Computed values

Compound & Space group & System & Functional & Computed VBM–CBM gap [eV] & expt. \\
\hline
CsY$_{2}$TlTe$_{4}$ & P-6m2 & - & HSE06 hybrid DFT & 1.71 & - \\
Mg3HgAu2 & P4/mmm & - & HSE06 hybrid DFT & 0.00 & - \\
Bi$_{2}$OS$_{2}$ & P4/nmm & -1.5% biaxial strain in the (001) plane & DD-PBE0 & 1.20 & unstrained Bi2OS2 (tetragonal layered, CeOBiS2 type, P4/nmm): band gap = 0.99 eV (powder, diffuse reflectance) \\
WMo$_{2}$TiSe$_{8}$ & P3m1 & +3.6% uniaxial strain along [11-20] & optB86b-vdW & 0.00 & - \\
HfTi$_{3}$Si$_{2}$Ge$_{2}$ & Pm & - & DFT (PBEsol) & 0.00 & - \\
NbV2W9 & Immm & +1.8% shear strain between [010] and [001] & HSE06 hybrid DFT & 0.00 & - \\
C$_{2}$N$_{4}$O$_{4}$Te$_{3}$ & C2/c & - & HSEsol & 1.27 & - \\
Y$_{3}$FeIn & Pm-3m & - & HSE06 hybrid DFT & 0.00 & - \\